Calculations on InGa3N3As (space group Cm) (+1% biaxial strain in the (010) plane) with GGA-PBEsol (remark: without LO-TO splitting) yield a maximum zone-center phonon frequency (no LO-TO splitting) of 585 cm^-1.
Calculations on SnBa2O4 (space group Pbam) with HSE12 yield a calculated band-gap energy of 4.1 eV.
Calculations on Mo2W3Nb4 (space group P-3m1) with GGA-PBEsol (remark: without LO-TO splitting) yield a maximum zone-center phonon frequency (no LO-TO splitting) of 250 cm^-1.
Calculations on Ca2O2Cl3 (space group C2/m) (-2% uniaxial strain along [100]) with r²SCAN yield a lowest q = 0 optical phonon frequency ν_opt (minus sign if imaginary) of 97.80 cm^-1.
With GGA-PBEsol, we obtain for Ca2LiPSe (space group P4/mmm) (-4.5% biaxial strain in the (001) plane) an elastic strain energy of 47.67 meV per atom and an average in-plane stress (tensile positive) of -7.370 GPa.
Calculations on PtPd2Cs2Se4 (space group Fmmm) (-0.75% biaxial strain in the (010) plane) with r²SCAN yield an elastic strain energy of 0.362 meV per atom and an average in-plane stress (tensile positive) of -0.259 GPa.
With HSE, we obtain for Al2GeS (space group I-42d) (-1% biaxial strain in the (110) plane) a lowest q = 0 optical phonon frequency ν_opt (minus sign if imaginary) of 98.72 cm^-1.
Calculations on CdZn3SeTe3 (space group Amm2) (+1% biaxial strain in the (010) plane, other dimensions held) with Stillinger-Weber (force field) yield an elastic strain energy of 2.119 meV per atom and an average in-plane stress (tensile positive) of 1.190 GPa.
Calculations on Al3Ag4 (space group Immm) with r²SCAN+D3(BJ) yield an average volume per atom of 16 Å3/atom.
Calculations on InGe (space group Fd-3m) with GGA-PBEsol (remark: doubtful) yield a Fermi-surface average of vF of 10.44 10⁵ m/s.
With AM05, we obtain for SiO2 (space group P6_322) (+0.8% uniaxial strain along [0001]) an average volume per atom of 15 Å3/atom. In the lab, unstrained SiO2 (P3221) shows a volume of 12.56 Å³/atom (diffraction).
Calculations on AuNi2Lu3 (space group P4/mmm) with r²SCAN yield an average volume per atom of 19 Å3/atom.
With MACE-MPA-0 (machine-learned potential), we obtain for LiYLa4S8 (space group I-4) a formation energy of -2.1 eV per atom.
With r²SCAN, we obtain for HfPd2Au (space group I4/mmm) (remark: without LO-TO splitting) a maximum zone-center phonon frequency (no LO-TO splitting) of 177 cm^-1.
Calculations on ZnMgO2 (space group P4/mmm) (-1% uniaxial strain along [110]) with GW (G0W0@r²SCAN) yield a calculated band-gap energy of 3.9 eV. In the lab, ZnMgO2 (alloy, P63mc) shows a band gap of 4.5 eV (film).
With AM05, we obtain for AlRbSi (space group P-6m2) (remark: without LO-TO splitting) a maximum zone-center phonon frequency (no LO-TO splitting) of 436 cm^-1.